PBEsol run on Zr8Co6PdPt (P2/m, monoclinic) (remark: doubtful) finished: cell volume per atom = 16.2 Å³ per atom
SevenNet-0 (machine-learned potential) run on MgRuO4 (I41/a, tetragonal) finished: cell volume per atom = 11.7 Å³ per atom
HSE06 run on NaLi2AcP2 (P-3m1, trigonal), -1.6% strain applied along the [0001] axis finished: cell volume per atom = 19.9 Å³ per atom
HSE06 run on LiCo2IO6 (R3), +1.5% biaxial strain in the (10-10) plane finished: cell volume per atom = 9.9 Å³ per atom
vdW-DF-C09 run on CdZr2Mo (P4/mmm, tetragonal) finished: cell volume per atom = 19.6 Å³ per atom
rev-vdW-DF2 run on HfSnSe4 (P-3m1, trigonal), biaxially strained by +2% in the (0001) plane finished: cell volume per atom = 26.4 Å³ per atom
r²SCAN run on CuAgCdSiSe2Te2 (C2, monoclinic) finished: cell volume per atom = 26.8 Å³ per atom
rev-vdW-DF2 run on GeC2N2Se2 (P-1, triclinic) finished: cell volume per atom = 20.6 Å³ per atom
PBEsol run on TlCoF6 (R-3) finished: cell volume per atom = 13.6 Å³ per atom
PBEsol run on Hf3Zr2VN6 (P3m1, trigonal) finished: cell volume per atom = 11.1 Å³ per atom
Stillinger-Weber (force field) run on Cd2Zn2S3Se (R3m, rhombohedral) finished: cell volume per atom = 23.1 Å³ per atom
PET-OMat-S (machine-learned potential) run on rock-salt zinc oxide, -0.75% strain applied along the [001] axis finished: cell volume per atom = 10.2 Å³ per atom; vs lab value: unstrained ZnO (P63mc): volume 11.90 Å³/atom (293 K, diffraction)
HSE06 run on Cu3Se2 (R32), at 4 GPa finished: cell volume per atom = 16.3 Å³ per atom; vs lab value: Cu3Se2 (P-421m) at ambient pressure: volume 17.56 Å³/atom (diffraction)
HSE06 run on Rh2CoRuAl4 (R-3m, rhombohedral) finished: cell volume per atom = 12.6 Å³ per atom
GFN1-xTB (tight binding) run on SnSi7 (R-3m) finished: cell volume per atom = 23.0 Å³ per atom
MACE-MPA-0 (machine-learned potential) run on PtZnPb2O6 (R3, rhombohedral), ordering with R3 symmetry, 74% of pairs unlike finished: cell volume per atom = 15.7 Å³ per atom
r²SCAN run on Nb2AuC (P63/mmc, hexagonal), biaxially strained by +3% in the (11-20) plane finished: cell volume per atom = 15.5 Å³ per atom
rev-vdW-DF2 run on Hf2Sn3Se10 (C2/m, monoclinic), biaxially strained by +1.5% in the (001) plane finished: cell volume per atom = 26.4 Å³ per atom
SevenNet-0 (machine-learned potential) run on V3Cu (Cmmm, orthorhombic) (remark: doubtful: it relaxed to a cell whose proportions differ from the given one's by over 8%) finished: cell volume per atom = 13.3 Å³ per atom
rev-vdW-DF2 run on phosphorus oxybromide (Pmn21, orthorhombic) finished: cell volume per atom = 32.0 Å³ per atom; vs lab value: POBr3 (Pnma): volume 29.13 Å³/atom (diffraction)
r²SCAN run on Mo2NiPt (Pmm2, orthorhombic), at 4 GPa finished: cell volume per atom = 13.9 Å³ per atom
BLYP+D3 run on Sr2CaNSb (Imma, orthorhombic) finished: cell volume per atom = 26.4 Å³ per atom
MACE-MPA-0 (machine-learned potential) run on Ru3Ge (Fm-3m) finished: cell volume per atom = 14.1 Å³ per atom
PBEsol run on Nb3Al2Mo4 (P-3m1, trigonal) finished: cell volume per atom = 16.0 Å³ per atom